HSE06 gives Be2Zn3CdSe2Te4 [C2, #5] a cell volume per atom of 25.6 Å³/atom.
r2SCAN+D3(BJ) predicts that In3Al2P3As2 [R3m, #160] has a cell volume per atom of 24.3 Å³/atom.
HSE06+D3(BJ) predicts that ThOHI [R-3m, #166] has a cell volume per atom of 18.8 Å³/atom.
PBEsol predicts that BaMg2Se2S [Imm2] has a cell volume per atom of 24.6 Å³/atom.
PET-MAD-S 1.6 (machine-learned potential) predicts that AlGa3Te4 [Pm-3m, #221] has a cell volume per atom of 25.0 Å³/atom.
r2SCAN+SOC predicts that CaScSe2 [R-3m, #166] has a cell volume per atom of 22.8 Å³/atom.
rSCAN gives Cs2AsF5 [I4mm] a cell volume per atom of 22.5 Å³/atom.
r2SCAN gives Al3AsSb2 [P3m1, #156] (-1.6% biaxial strain in the (0001) plane) a cell volume per atom of 26.6 Å³/atom.
PET-OMat-S (machine-learned potential) gives Zn4SeS2Te [Cm, #8] (+3.6% uniaxial strain along [100]) a cell volume per atom of 23.7 Å³/atom.
PBEsol predicts that TaNbW2Mo8 [P-1, #2] (+2.4% biaxial strain in the (100) plane) has a cell volume per atom of 16.1 Å³/atom.
LDA predicts that Mg2ZrCu [P4/mmm, #123] has a cell volume per atom of 17.5 Å³/atom.
LDA predicts that RbTlGe2Cl6 [R3, #146] has a cell volume per atom of 25.8 Å³/atom.
PET-OMat-S (machine-learned potential) gives NbMo2C2N [Amm2, #38] a cell volume per atom of 10.7 Å³/atom.
PBEsol gives zinc-blende InP [F-43m] (-0.75% biaxial strain in the (110) plane) a cell volume per atom of 25.2 Å³/atom. Experimentally, unstrained InP (F-43m) has a volume of 25.27 Å³/atom (diffraction).
TM gives In4Al2AsSb5 [P3m1] a cell volume per atom of 31.5 Å³/atom.
rigid-ion Morse (force field) gives anatase-type SnO2 [I41/amd] a cell volume per atom of 13.2 Å³/atom. Experiment gives SnO2 (P42/mnm) a volume of 11.97 Å³/atom (diffraction).
PBEsol predicts that Mg2CuSn [F-43m, #216] has a cell volume per atom of 19.0 Å³/atom.
r2SCAN gives HfNb3Mo2N6 [P3m1, #156] a cell volume per atom of 10.6 Å³/atom.
HISS gives Sr3BiBr3 [Pm-3m, #221] a cell volume per atom of 38.8 Å³/atom.
Tersoff (force field) gives zinc-blende BeO (-1.5% biaxial strain in the (001) plane) a cell volume per atom of 7.3 Å³/atom. In experiments on unstrained BeO (P63mc), the volume is 6.90 Å³/atom (diffraction).
r2SCAN+rVV10 predicts that Be2Zn3S2Se3 [R3m, #160] has a cell volume per atom of 19.1 Å³/atom.
rev-vdW-DF2 predicts that B4As3N [P-43m, #215] has a cell volume per atom of 11.7 Å³/atom.
MACE-MPA-0 (machine-learned potential) gives IrNi [Pmmn, #59] a cell volume per atom of 12.9 Å³/atom.
PET-OMAD-S (machine-learned potential) predicts that TiSi3C4 [Amm2, #38] has a cell volume per atom of 11.0 Å³/atom.